Computed values

InSbSSe2 (P3m1, No. 156), +4.5% shear strain between [11-20] and [1-100]; MVS; calculated bandgap 1.01 eV
Ag3AsO4 (P-43n, No. 218); DFT-HSE06; calculated bandgap 1.32 eV [expt.: band gap = 1.6 eV (powder)]
half-Heusler TaIrGe, on the lattice of TaIrSi; B3PW91; calculated bandgap 2.03 eV [expt.: unstrained TaIrGe (cubic half-Heusler (LiAlSi-type), F-43m): band gap = 1.64 eV (ceramic, 300 K, UV-vis diffuse reflectance)]
CaZn2WO6 (R3); DFT-HSE06; calculated bandgap 4.45 eV
Sc2O (P-3m1); DFT-HSE06; calculated bandgap 0.00 eV
Y2Sc3AgSe8 (R3m, No. 160); DD-RSH-CAM+SOC; calculated bandgap 2.57 eV
Cu2CdGeSeTe3 (Cm), +1.5% biaxial strain in the (001) plane, other dimensions held; DFT-HSE06; calculated bandgap 0.64 eV
Ga5P3As2 (I-4m2, No. 119); DFT-HSE06; calculated bandgap 2.08 eV [expt.: GaAs0.4P0.6 (alloy, F-43m): band gap = 2.1 eV (300 K)]
Ge7C (Cm, No. 8); GFN1-xTB (tight binding); calculated bandgap 0.00 eV
Cu2GeTe3 (Imm2, No. 44), -2.25% uniaxial strain along [001]; DFT-r2SCAN; calculated bandgap 0.00 eV
NaZnSH (R-3m); DFT-r2SCAN; calculated bandgap 3.36 eV
BaScGa (P4/nmm, No. 129); DFT-HSE06; calculated bandgap 0.00 eV
VSe2 (Pbca, No. 61); DFT-HSE06 (remark: doubtful: it relaxed to a cell whose proportions differ from the given one's by over 8%); calculated bandgap 0.00 eV
Zr2Cu4SiGe3 (Amm2, No. 38); r2SCAN+SOC; calculated bandgap 0.00 eV
Cs2MoOF5 (I4mm, No. 107); DD-r2SCANH; calculated bandgap 6.86 eV
YRh2Ga3 (P6/mmm, No. 191); MS0; calculated bandgap 0.00 eV
Hf2TiTe6 (P-3m1); HSE06+D3(BJ); calculated bandgap 0.00 eV
BaZnOS (Cmcm); DFT-HSE06; calculated bandgap 3.44 eV [expt.: band gap = 3.9 eV (powder, diffuse reflectance)]
TiWSi (P4/nmm, No. 129), on the lattice of TiVSi; optB88-vdW; calculated bandgap 0.00 eV
Cu10InSn (C2/m, No. 12); optB88-vdW; calculated bandgap 0.00 eV
Si3C2 (Cm), +1.6% biaxial strain in the (001) plane; MGGAC; calculated bandgap 0.00 eV
SrLaAg2Ge2 (P-3m1, No. 164); optB86b-vdW; calculated bandgap 0.00 eV
TaSn3S5Se3 (Pm, No. 6), on the lattice of VSn3S5Se3; r2SCAN+rVV10; calculated bandgap 0.00 eV
wurtzite-derived Zn2PN3, +1% biaxial strain in the (010) plane; B1WC; calculated bandgap 3.93 eV [expt.: unstrained Zn2PN3 (Cmc21): band gap = 4.2 eV (powder, N K-edge X-ray emission and absorption spectroscopy)]
Y2ZrZn (P4mm), on the lattice of Sc2ZrZn; vdW-DF3-opt2; calculated bandgap 0.00 eV
BeZn3Te4 (P-4m2), -2.4% biaxial strain in the (100) plane; DD-RSH-CAM+SOC; calculated bandgap 2.32 eV
In3Ga2N5 (Imm2); r2SCANh; calculated bandgap 1.06 eV
Ba2GeAl (R3m, No. 160); DFT-HSE06; calculated bandgap 0.00 eV
Nb5VMo2 (C2); DFT (LDA); calculated bandgap 0.00 eV
RbLiZnF6 (P312); r2SCAN+SOC (remark: doubtful: a missing or small moment may come from starting with too little spin, or none); calculated bandgap 0.00 eV
Mg3Cd3Se2Te4 (P3m1, No. 156), -0.5% biaxial strain in the (0001) plane; DFT-HSE06; calculated bandgap 1.72 eV
LiGaSn2O6 (R3, No. 146); ωB97X; calculated bandgap 8.79 eV